{"formula": "Fe3 Gd4 Re1 Si4", "sg": "I-42m", "xc": "DFT-PBEsol", "ρ_calc [g/cm3]": 8.412, "mean nearest-neighbor separation [Å]": 2.516, "lattice parameter along the a axis [Å]": 5.741, "cell parameter along the c axis [Å]": 13.12, "average nearest-neighbor distance at the 4-coordinate Re site [Å]": 2.410}
{"formula": "La2Fe2CoPtB4", "sg": "C222", "case": "+1.5% uniaxial strain along [001]", "xc": "AM05", "DOS near EF (about ±0.2 eV) [states/eV per atom]": 0.488}
{"formula": "C2 Ga1 Mo3", "sg": "P63/mmc", "xc": "DFT-HSE06", "atomic volume [A^3/atom]": 12.2}
{"formula": "In1 Pd2 Sr1", "sg": "R-3m", "xc": "SevenNet-l3i5 (machine-learned potential)", "compression modulus [GPa]": 49}
{"formula": "Fe1 Mn1 Pt1 Ti1", "sg": "Pmmm", "xc": "r2SCAN-L", "DOS near EF (about ±0.2 eV) [states/eV per atom]": 0.614, "mean carrier speed at the Fermi energy [10⁵ m/s]": 2.906, "spin polarisation in the vicinity of the Fermi level [%]": -39.26, "maximum local spin moment [μB]": 3.251}
{"formula": "NaCl-type cadmium sulfide", "measured": "CdS (F-43m): volume 24.81 Å³/atom (diffraction)", "xc": "SCAN", "atomic volume [A^3/atom]": 20.1}
{"formula": "Mo1 Ta7", "sg": "R-3m", "xc": "DFT-r2SCAN", "atomic volume [A^3/atom]": 17.7}
{"formula": "Ag3 Li1 Sc4", "sg": "P4/mmm", "xc": "DFT-HSE06", "min. optical phonon freq. at Γ (imag. as negative) [cm-1]": 60.90}
{"formula": "Ca1 Ge1 Li1", "sg": "P63/mmc", "xc": "DFT-r2SCAN", "remark": "doubtful", "atomic volume [A^3/atom]": 21.5}
{"formula": "C3H3N7O3", "sg": "P-1", "case": "biaxial ε∥ = +0.8%, (100) plane", "xc": "HSE06+D3", "lattice parameter along the a axis [Å]": 5.086, "b-axis lattice constant [Å]": 7.818, "cell parameter along the c axis [Å]": 9.483, "ρ_calc [g/cm3]": 1.727, "mean nearest-neighbor separation [Å]": 1.192, "minimum distance from H to its nearest neighbors [Å]": 1.027}
{"formula": "C7H5P", "sg": "Pc", "xc": "DD-PBE0", "calculated direct band gap [eV]": 5.449}
{"formula": "Mg1 S2 Zr1", "sg": "P63/mmc", "case": "in the unit cell of MgZrSe2", "xc": "WC", "calculated band gap Eg [eV]": 0.28}
{"formula": "Ca1 Cr1 Mo1 O6", "sg": "Cm", "xc": "DFT-r2SCAN", "formation energy [eV atom⁻¹]": -2.36}
{"formula": "Y5Rh2O12", "sg": "C2/m", "case": "at 16 GPa", "xc": "DFT-r2SCAN", "atomic volume [A^3/atom]": 12.0}
{"formula": "Cd3 Ga1 Pt10 Y2", "sg": "Amm2", "xc": "DFT-r2SCAN", "DOS near EF (about ±0.4 eV) [states/eV per atom]": 0.439}
{"formula": "Ag1 Cd1 S4 Sb1", "sg": "C2", "case": "C2 site ordering", "xc": "MACE-MPA-0 (machine-learned potential)", "remark": "doubtful: it relaxed to a cell whose proportions differ from the given one's by over 8%", "compression modulus [GPa]": 14}